First-principles data

| crystal | symmetry | case | method | remark | result | measured |
|---|---|---|---|---|---|---|
| intermetallic IrZn2Cu4 | R3m | - | PET-OMat-S (machine-learned potential) | - | formation energy 0.01 eV per atom | - |
| NaVS2 (sodium vanadium sulfide) | R3m | +2% uniaxial strain along [11-20] | r2SCAN meta-GGA | not the ground state | spin polarisation near the Fermi level 100 % | - |
| ordered Mg1.75Cd0.25Si | P-43m | +2.25% shear strain between [110] and [001] | PET-OMat-S (machine-learned potential) | - | energy relative to the unstrained cell 1.389 meV/atom; shear stress 0.903 GPa | - |
| CdOsF6 (cadmium osmium fluoride) | R-3 | - | DFT (PBEsol) | - | spin polarisation near the Fermi level -100 %; largest spin moment on one atom 0.985 μB | - |
| LaScPtNiZn4 | Amm2 | - | HSE06 hybrid DFT | - | formation energy -0.54 eV per atom | - |
| intermetallic SrScAg2Ga2 | P-3m1 | +1.5% uniaxial strain along [0001] | optB86b-vdW | - | volume 22.1 Å³ per atom | - |
| Ca2PdH4 (calcium palladium hydride) | I4/mmm | - | DFT (PBEsol) | without LO-TO splitting | highest zone-center phonon frequency 1778 cm⁻¹ | - |
| Fe3Ge | Pm-3m | spins parallel | r2SCAN meta-GGA | doubtful | volume 12.3 Å³ per atom | Fe3Ge (P63/mmc): volume 12.21 Å³/atom (diffraction) |
| InCuO (indium copper oxide) | Cmme | at 5 GPa | optB88-vdW | - | density of states within about 0.2 eV of the Fermi level 0.146 states/eV per atom | - |
| AgGaTe2 (silver gallium telluride) | I4/mcm | - | vdW-DF-cx | - | volume 25.2 Å³ per atom | AgGaTe2 (I-42d): volume 29.51 Å³/atom (diffraction) |
| Cs2KYBr6 (cesium potassium yttrium bromide) | Fm-3m | +3.6% biaxial strain in the (001) plane | PET-OMAD-S+D3(BJ) (machine-learned potential) | - | volume 39.9 Å³ per atom | - |
| Ba2InO3F | P4/nmm | - | DFT (PBEsol) | - | hole mass (harmonic mean over directions) 0.854 m_e | - |
| Ag2Cr2TiSe6 | P-31m | - | DFT-LDA | - | net magnetic moment 0.52 μB per atom | - |
| intermetallic YAu4Ag2 | I4/mmm | - | vdW-DF2 | doubtful: it includes the strain energy of another functional's geometry | formation energy -0.31 eV per atom | - |
| KLaTi2O6 | Fm-3m | - | LDA+U | - | lowest optical phonon at the zone centre (negative if imaginary) -167.8 cm⁻¹ | - |
| AgZn2ScSe4 | Pm | - | revM11 | - | calculated band gap 6.42 eV | - |